C4H8BF4N5 (P-1): calculated and measured properties

Volume
- calculated, r2SCAN+rVV10: 9.14 Å³/atom
- measured: 10.03 Å³/atom (296 K, diffraction)